DFT-r2SCAN predicts that NaIr2Ga2 (space group P4/nmm) has an enthalpy of formation of -0.26 eV per atom. r²SCAN+rVV10 predicts that the (3 3 1) surface plane of HgReTi₂ (space group Fm3̄m) has an E_vac − EF of 4.27 eV. r²SCAN+rVV10 predicts that Pt3Te2 (space group Cmcm) has an atomic volume of 19.9 Å³/atom. DFT-r2SCAN predicts that BaY2O4 (space group Pnma) has a lattice contribution to the thermal conductivity along a at 300 K (Boltzmann transport, r2SCAN functional) of 3.97 W/mK, a r2SCAN lattice thermal conductivity κL in the b direction at 300 K from the phonon Boltzmann equation of 8.62 W/mK, a c-axis lattice thermal conductivity at 300 K from the Boltzmann transport equation with r2SCAN of 3.38 W/mK, a phonon MFP at 50% of cumulative κL at 300 K from the Boltzmann transport equation with r2SCAN of 31.2 nm, a mean κ_lat at 300 K with no phonon–isotope scattering (r2SCAN phonon BTE) of 5.34 W/mK and a four-phonon contribution to the total scattering rate of heat-carrying phonons at 300 K (BTE, r2SCAN) of 5.1 %. Experiment gives it a thermal conductivity of 3.9 W/(m K) (polycrystal, 88% dense, 298 K, laser flash with Neumann-Kopp heat capacity). DFT-HSE06 gives thortveitite-type Cd₂O₇V₂ (remark: without LO-TO splitting) a highest Γ-point phonon frequency of 957 cm^-1. DFT-r2SCAN predicts that Cu₄LaY₅ (space group P4/mmm) has a crystallographic density Dx of 5.86 g cm⁻³, a signed distance to the hull of all other phases (positive above) of 31 meV/atom, a cohesive energy Ec of 4.17 eV per atom and a Fermi-level density of states of 0.74 per eV per atom. r²SCAN, with HSE06's ε∞ gives BaCrO₆Te (space group C2) a highest optical phonon frequency for q → 0 including the nonanalytic term of 741 cm^-1. OFR2 predicts that CuAu-type NiPt has an enthalpy of formation of -0.10 eV per atom. Experimentally, Pt0.5Ni0.5 (alloy, Fm-3m) has a formation enthalpy of -9.264 kJ/mol (298 K, solid solution, from solid Pt and Ni).